Calculated properties

With PET-OMat-S (machine-learned potential), we obtain for Li3Al2NiO6 in C2/m, no. 12 a Hill shear modulus of 83.03 GPa, a Young's modulus (Voigt–Reuss–Hill average) of 206.3 GPa, a νH of 0.242, a longitudinal sound velocity vl (polycrystalline) of 8.029 km s⁻¹, a transverse sound velocity vt of the polycrystalline aggregate of 4.684 km s⁻¹ and a Debye temperature derived from elastic moduli of 761.2 K. In experiments on LaZn2 (Imma), the volume is 23.00 Å³/atom (diffraction). Calculations on LaZn2 in Imma with PBE+D3 yield an average volume per atom of 21.6 Å³ per atom. With PET-OMat-S (machine-learned potential), we obtain for AgCuNiAl in F-43m, no. 216 (remark: without LO-TO splitting) a top zone-centre optical mode of 266 cm^-1. Calculations on zinc-blende CdTe in F-43m (+1% biaxial strain in the (111) plane) with GGA-PBEsol yield a frequency of the lowest Γ-point optical mode (negative values denote imaginary frequencies) of 139.0 cm^-1. Calculations on SnSe2O6 in Pa-3 (+1.5% uniaxial strain along [001]) with HSE06@PBE yield a computed lowest direct bandgap of 4.707 eV. Calculations on a 2D slab of ordered W0.5Mo0.5Se2 (in-plane εxx = εyy = +2%) with HSE03 yield an EA of 3.87 eV. With GGA-PBE, we obtain for Sc3AlN4 in Pm (-3% biaxial strain in the (010) plane) an average volume per atom of 12.5 Å³ per atom. Calculations on NbFeCo3Cu3 in P-4m2, no. 115 with SevenNet-l3i5 (machine-learned potential) yield a ΔEf of 0.04 eV/atom. Calculations on a 2D slab of ReSeTe (same cell size and shape as WSeTe) with GGA-PBEsol yield a DOS near EF (about ±0.2 eV) of 1.149 states/eV per atom. With DFT-LDA, we obtain for ordered Ge0.5Sn0.5O2 in Cmmm, no. 65 (uniaxial strain ∥ [010]: -3%) an average volume per atom of 10.1 Å³ per atom. Calculations on Ga2CS in R3m with vdW-DF2 yield a hole effective mass (harmonic mean over directions) of 0.213 mₑ, a Hill shear modulus of 41.27 GPa, a Young's modulus (Voigt–Reuss–Hill average) of 100.8 GPa, a C11 of 159.7 GPa and a C12 of 33.29 GPa. Calculations on ordered Hf0.5Zr0.5C in R-3m, no. 166 (+3% isotropic strain within the (0001) plane) with PET-MAD-S 1.6 (machine-learned potential) yield an average volume per atom of 13.4 Å³ per atom.